Computed values

## tetragonal NiBi4 (No. 125)
DFT (r2SCAN) results
remark: doubtful
volume: 29 Å³ per atom

## monoclinic Mo4Rh8Co3Ni (No. 8)
DFT (r2SCAN) results
volume: 13 Å³ per atom

## Lu3NiPd2Pb3 (P-6)
DFT (r2SCAN) results
volume: 21 Å³ per atom

## orthorhombic WPd5Pt3 (No. 44)
EAM (force field) results
volume: 15 Å³ per atom

## 1T-NbS2 (No. 164)
optPBE-vdW results
volume: 20 Å³ per atom

## monoclinic Al4GaP2As3 (No. 8)
DFT (PBEsol) results
volume: 22 Å³ per atom

## orthorhombic KAg3F6 (No. 65)
PET-MAD-S 1.6 (machine-learned potential) results
volume: 17 Å³ per atom

## tetragonal YNi2SiP (No. 107)
DFT (r2SCAN) results
volume: 14 Å³ per atom

## tetragonal Ta6CrRu (No. 139)
DFT (r2SCAN) results
volume: 17 Å³ per atom

## Rh3Al4 (R-3m)
DFT (PBEsol) results
volume: 15 Å³ per atom

## trigonal Li2ZrF6 (No. 162)
r²SCAN+D3(BJ)-ATM results
volume: 11 Å³ per atom
experimental value: volume = 11.09 Å³/atom (diffraction)

## tetragonal Hf6MoAl (No. 139)
MACE-MPA-0 (machine-learned potential) results
volume: 20 Å³ per atom